HP1-SiS₂ (at 8 GPa) was studied in r2SCAN+D3(BJ), where its theoretical bandgap equals 2.51 eV.
Ba₃S₂Te in P3̄m1 was studied in HSE06, where its theoretical bandgap equals 2.34 eV.
Within PBEsol+D3(BJ), BiTeCl in P6₃mc is found to have a theoretical bandgap of 0.96 eV. In the lab, BiTeCl (P63mc) shows a band gap of 0.7 eV (polar hexagonal layered, optical spectroscopy).
W₃Ta₂Zr in P2/m (on the lattice of TiTa2W3) was studied in AM05, where its theoretical bandgap equals 0.00 eV.
Within PBEsol, AuInI₂ in C2/m (remark: doubtful: the gap is so narrow that the bands may be crossed or inverted) is found to have a theoretical bandgap of 0.04 eV.
NiSi in Pmmn (+4.5% shear strain between [010] and [100]) was studied in HSE06, where its theoretical bandgap equals 0.00 eV. As measured, unstrained NiSi (Pnma) has a band gap of 0 eV (metallic, no gap).
Within HSE06, KAcSe₂ in R3̄m (-2% biaxial strain in the (0001) plane) is found to have a theoretical bandgap of 3.21 eV.
L12 AlFe₃ in Pm3̄m was studied in r2SCAN+rVV10, where its theoretical bandgap equals 0.00 eV. As measured, AlFe3 (Fm-3m) has a band gap of 0 eV (metallic, no gap).
PdTiGe in P6̄2m (+3.6% biaxial strain in the (0001) plane, other dimensions held) was studied in r2SCAN, where its theoretical bandgap equals 0.00 eV.
GaZrSc₂ in Pmmm was studied in WC, where its theoretical bandgap equals 0.00 eV.
Cd5Se3Te2 in Imm2 (+0.8% biaxial strain in the (010) plane) was studied in DD-r2SCANH+SOC, where its theoretical bandgap equals 1.42 eV. Measurements on CdSe0.6Te0.4 (hexagonal, P63mc) find a band gap of 1.55 eV (film, optical absorption).
Within HSE06, YOF in F4̄3m (on the lattice of LaOF) is found to have a theoretical bandgap of 6.18 eV. In experiments on unstrained YOF (R-3m), the band gap is 7.2 eV (powder).
Within HSE06, rhombohedral AlBiO₃ (+2.25% shear strain between [1-100] and [11-20]) is found to have a theoretical bandgap of 4.01 eV.
Ti2Pt2GeSi in P-4m2 (-1.2% biaxial strain in the (001) plane) was studied in HSE06, where its theoretical bandgap equals 1.61 eV.
Within LDA, BaGeF₆ in R3̄ is found to have a theoretical bandgap of 6.08 eV.
Within HSE06, In₃CdNa₂Ba₆ in Immm is found to have a theoretical bandgap of 0.00 eV.